{"formula": "Ge2N2O", "sg": "#36", "xc": "DFT-PBEsol", "calculated density [g/cm^3]": 4.536, "mean nearest-neighbour distance [angstrom]": 1.791, "unit-cell edge length a [angstrom]": 9.343, "lattice constant b [angstrom]": 5.784, "lattice parameter c [angstrom]": 5.128, "⟨d_NN⟩ (Ge site, 4-fold coordination) [angstrom]": 1.817, "measured": "a = 9.312, b = 5.755, c = 5.105 Å (diffraction, on the paper's own axes)"}
{"formula": "TaC", "sg": "#186", "xc": "DFT-PBE", "calculated density [g/cm^3]": 11.36, "mean nearest-neighbour distance [angstrom]": 2.086, "unit-cell edge length a [angstrom]": 3.430, "lattice parameter c [angstrom]": 22.16, "⟨d_NN⟩ (Ta site, 4-fold coordination) [angstrom]": 2.093, "measured": "TaC (fcc, Fm-3m): density = 14.48 g/cm³"}
{"formula": "AlWN2", "sg": "#25", "xc": "DFT (LDA)", "calculated density [g/cm^3]": 10.57, "mean nearest-neighbour distance [angstrom]": 2.108, "unit-cell edge length a [angstrom]": 2.710, "lattice constant b [angstrom]": 2.811, "lattice parameter c [angstrom]": 4.921, "⟨d_NN⟩ (Al site, 6-fold coordination) [angstrom]": 2.110}
{"formula": "WNbS4", "sg": "#187", "xc": "rVV10", "calculated density [g/cm^3]": 5.806, "mean nearest-neighbour distance [angstrom]": 2.471, "unit-cell edge length a [angstrom]": 3.292, "lattice parameter c [angstrom]": 12.34, "⟨d_NN⟩ (S site, 3-fold coordination) [angstrom]": 2.471}
{"formula": "TaCu2Al", "sg": "P4mm", "xc": "DFT-PBE", "calculated density [g/cm^3]": 9.770, "mean nearest-neighbour distance [angstrom]": 2.595, "unit-cell edge length a [angstrom]": 2.851, "lattice parameter c [angstrom]": 7.004, "⟨d_NN⟩ (Ta site, 14-fold coordination) [angstrom]": 2.916}
{"formula": "Al4Au4TiBa", "sg": "#99", "xc": "DFT-PBE", "calculated density [g/cm^3]": 8.693, "mean nearest-neighbour distance [angstrom]": 2.685, "unit-cell edge length a [angstrom]": 4.403, "lattice parameter c [angstrom]": 10.65, "⟨d_NN⟩ (Ti site, 16-fold coordination) [angstrom]": 3.312}
{"formula": "Pb3SnTi2O9", "sg": "P4/mmm", "xc": "DFT-PBEsol", "calculated density [g/cm^3]": 8.650, "mean nearest-neighbour distance [angstrom]": 2.123, "unit-cell edge length a [angstrom]": 3.980, "lattice parameter c [angstrom]": 11.88, "⟨d_NN⟩ (Sn site, 6-fold coordination) [angstrom]": 2.019}
{"formula": "PbGe", "sg": "F-43m", "xc": "DFT-PBEsol", "calculated density [g/cm^3]": 7.397, "mean nearest-neighbour distance [angstrom]": 2.732, "unit-cell edge length a [angstrom]": 6.310, "⟨d_NN⟩ (Pb site, 4-fold coordination) [angstrom]": 2.732}